Al2CoY [Cmcm] by MACE-MPA-0 (machine-learned potential) -> volume 17.7 Å³ per atom
BaLi2AsP [I4mm] by PET-OMat-S (machine-learned potential) -> E_f -0.86 eV/atom
Nb2OSe3 [P3m1] by rVV10 (remark: without LO-TO splitting) -> highest optical phonon frequency at Γ 432 cm⁻¹
SnAu7 [Fm-3m] by PET-MAD-S 1.6 (machine-learned potential) -> lowest optical phonon frequency at Γ (imaginary shown as negative) 47.08 cm⁻¹
Zn5S4Te [P3m1], -3% uniaxial strain along [1-100] by r2SCAN meta-GGA (remark: without LO-TO splitting) -> highest optical phonon frequency at Γ 343 cm⁻¹
alpha-Zr2N2S by HSE06 hybrid DFT -> calculated E_g 1.45 eV [experiment: Zr2N2S (P63/mmc): optical gap = 2.9 eV (film, nanostructure, 99 nm, ellipsometry)]
TiHf2Li [P4/mmm] by DFT (PBEsol) -> E_f 0.15 eV/atom
Ga2In5Sb7 [R3m] by PET-OMAD-S (machine-learned potential) (remark: without LO-TO splitting) -> highest optical phonon frequency at Γ 205 cm⁻¹
BaIrSiO6 [P312] by DFT (PBEsol) (remark: doubtful) -> lowest optical phonon frequency at Γ (imaginary shown as negative) 85.03 cm⁻¹
CdAuZr2 [P4mm] by DFT (PBEsol) -> lowest optical phonon frequency at Γ (imaginary shown as negative) 103.9 cm⁻¹, phonon-limited basal-plane resistivity at 300 K 21.29 μΩ cm, phonon-limited resistivity along the c axis at 300 K 60.07 μΩ cm, electron-phonon coupling constant λ 0.274, electronic mean free path ℓ at 300 K 7.817 nm
ScAuZnIn [F-43m] by r2SCAN meta-GGA (remark: doubtful: two programs disagree under PBEsol) -> bulk resistivity at room temperature 17.6 μΩ cm
TiSc4N4 [I4/m] by MACE-MPA-0 (machine-learned potential) -> volume 12.5 Å³ per atom
CdPb3Se4 [C2/m] by r2SCAN meta-GGA -> lowest optical phonon frequency at Γ (imaginary shown as negative) 44.67 cm⁻¹
Si4Ge3C [P-43m] by PET-OMat-S (machine-learned potential) -> volume 18.4 Å³ per atom
stannite InMn2CuSe4, -2.25% biaxial strain in the (001) plane, other dimensions held by HSE06 hybrid DFT -> average distance from each atom to its closest neighbor 2.463 Å, shortest Mn–X distance (X in the first shell) 2.518 Å, first-shell Mn bond distance (max.) 2.518 Å
Al2InPN2 [P3m1] by PET-MAD-S 1.6 (machine-learned potential) -> lowest optical phonon frequency at Γ (imaginary shown as negative) 86.41 cm⁻¹
PtEu4 [P2/m] by HSE06 hybrid DFT -> volume 43.2 Å³ per atom
InYSe2 [Amm2] by HSE06 hybrid DFT -> E_f -1.36 eV/atom
GaInSc2N4 [P2/m] by PET-OMat-S (machine-learned potential) -> volume 11.5 Å³ per atom
GaPdIr2 [P4/mmm], on the lattice of Ir2NiGa by r2SCAN meta-GGA (remark: without LO-TO splitting) -> highest optical phonon frequency at Γ 288 cm⁻¹
Cr2PbO6 [P-31m] by r2SCAN meta-GGA -> density 6.226 g/cm³, average distance from each atom to its closest neighbor 1.919 Å, lattice parameter a 4.977 Å, lattice parameter c 5.063 Å, avg. NN distance at the Cr site (6 neighbors) 1.853 Å
MgSrO2 [R-3m] by HSE06 hybrid DFT -> calculated smallest direct gap 5.199 eV
SnAg [P2_1/m] by HSE06 hybrid DFT -> density of states N(E) averaged over approximately E_F ± 0.2 eV 0.331 states/eV per atom, avg. Fermi velocity v_F 10.23 10⁵ m/s
ZrLa2CaO6 [R-3] by DFT (PBEsol) -> Debye temperature Θ_D from the average sound velocity 423.4 K
zircon-type LuVO4 [I41/amd] by DFT (PBEsol) -> lowest optical phonon frequency at Γ (imaginary shown as negative) 89.90 cm⁻¹, mean phonon thermal conductivity κ_ph at a temperature of 300 K 6.468 W/mK, 300 K lattice thermal conductivity (LTC) transverse to the c axis 6.074 W/mK, c-axis κ_lat at 300 K 7.257 W/mK, κ_l,avg (300 K, no isotope scattering) 6.473 W/mK [experiment: thermal conductivity = 9.77 W/(m K) (zircon type, along c), thermal conductivity = 7.96 W/(m K) (zircon type, along a)]
Fe2Mn2ZrHfP4 [C222] by MACE-MPA-0 (machine-learned potential) -> bulk elastic modulus 169 GPa
SnIrRuTi [I-4m2] by DFT (PBEsol) -> bulk elastic modulus 231 GPa
ZnIr2Ge [Fm-3m] by r2SCAN meta-GGA (remark: doubtful) -> electron-phonon coupling constant λ 0.406
Ti3C2N [I4/mmm], on the lattice of Zr3C2N by r2SCAN meta-GGA -> out-of-plane (c-axis) ρλ product 14.09 10⁻¹⁶ Ω m²
BiCa2NaO [P4/mmm] by PET-OMAD-S+D3(BJ) (machine-learned potential) -> shear modulus (VRH average) 46.52 GPa, Young's modulus E in the Hill approximation 110.1 GPa, elastic stiffness coefficient c11 118.5 GPa, elastic stiffness coefficient c12 37.08 GPa, elastic stiffness coefficient c13 26.40 GPa, elastic stiffness coefficient c33 106.0 GPa
MgBaSe2 [Cmcm] by optB88-vdW (remark: doubtful: it includes the strain energy of another functional's geometry) -> E_f -1.73 eV/atom
Au3V [P4/mmm], on the lattice of NbAu3 by r2SCAN meta-GGA -> average distance from each atom to its closest neighbor 2.815 Å, avg. NN distance at the V site (12 neighbors) 2.826 Å